First-principles data

[PET-OMAD-S (machine-learned potential)] Pb4HfZrSn2O12 (Amm2), +0.5% biaxial strain in the (100) plane: volume per atom = 14 Å^3/atom
[DFT-LDA] monoclinic PtRuNi2Si4 (Pm, monoclinic): volume per atom = 13 Å^3/atom
[DFT (PBE)] CdZn4S4Te (R3m), -2% biaxial strain in the (0001) plane: volume per atom = 22 Å^3/atom
[r2SCAN+D3(BJ)] α-beryllium chloride: volume per atom = 22 Å^3/atom; vs measured: volume 22.58 Å³/atom (diffraction)
[r2SCAN meta-GGA] monoclinic Sn3SiGe4 (Cm, monoclinic), (001) plane strained biaxially by +0.5%: volume per atom = 27 Å^3/atom
[PET-OMat-S (machine-learned potential)] monoclinic Pt5RuGe2Si (Pm, monoclinic), (100) plane strained biaxially by +1%: volume per atom = 16 Å^3/atom
[MEAM (force field)] L10 iron palladium, under 7.5 GPa pressure: volume per atom = 13 Å^3/atom
[optB88-vdW] monoclinic Hf3Nb3C2N4 (C2/m, monoclinic), C2/m-type order, 33% pairs of dissimilar atoms: volume per atom = 12 Å^3/atom
[MACE-MPA-0+D3(BJ) (machine-learned potential)] orthorhombic indium niobate (Pban, orthorhombic): volume per atom = 12 Å^3/atom; vs measured: InNbO4 (P2/c): volume 11.96 Å³/atom (diffraction)
[PBEsol+D3] cubic double perovskite Ba2BiSbO6, (001) plane strained biaxially by -1.2%: volume per atom = 16 Å^3/atom; vs measured: unstrained Ba2BiSbO6 (Fm-3m): volume 15.79 Å³/atom (diffraction)
[MACE-MPA-0 (machine-learned potential)] orthorhombic LaPdGa2 (Cmmm, orthorhombic), -1% [001] uniaxial strain: volume per atom = 22 Å^3/atom
[DFT (PBE)] hexagonal Mg2Ni, under 5 GPa pressure: volume per atom = 16 Å^3/atom; vs measured: Mg2Ni (P6222) at ambient pressure: volume 17.25 Å³/atom (diffraction)
[DFT-LDA] tetragonal Pb2HfTiO6 (P4mm, tetragonal): volume per atom = 13 Å^3/atom
[PET-MAD-S 1.6 (machine-learned potential)] monoclinic CdHgS2 (Cm, monoclinic), -1% [100] uniaxial strain: volume per atom = 26 Å^3/atom
[r2SCAN meta-GGA] hexagonal Th5Sb3 (P6_3/mcm, hexagonal), under 8 GPa pressure: volume per atom = 28 Å^3/atom
[DFT-LDA] hexagonal Ga6N5P (P-6m2, hexagonal): volume per atom = 16 Å^3/atom
[DFT-LDA] Fe2SeTe (P4mm), -1.2% biaxial strain in the (001) plane: volume per atom = 18 Å^3/atom
[SevenNet-l3i5 (machine-learned potential)] orthorhombic BaPbSn2O6 (Amm2, orthorhombic): volume per atom = 15 Å^3/atom
[SevenNet-l3i5 (machine-learned potential)] tetragonal NdAlGe (I4_1md, tetragonal): volume per atom = 22 Å^3/atom
[DFT-LDA] cubic SnSi3C4 (P-43m, cubic), -2.4% [111] uniaxial strain: volume per atom = 11 Å^3/atom
[MACE-MPA-0 (machine-learned potential)] orthorhombic MgPd3 (Cmmm, orthorhombic), -2.4% [001] uniaxial strain: volume per atom = 16 Å^3/atom
[MACE-MPA-0 (machine-learned potential)] cubic perovskite neodymium aluminate: volume per atom = 11 Å^3/atom; vs measured: NdAlO3 (R-3c): volume 10.69 Å³/atom (diffraction)
[r2SCAN+D3(BJ)-ATM] SnSi5C6 (P3m1), -4.5% uniaxial strain along [0001]: volume per atom = 11 Å^3/atom
[MACE-MPA-0 (machine-learned potential)] orthorhombic TiVO4 (Cmmm, orthorhombic): volume per atom = 11 Å^3/atom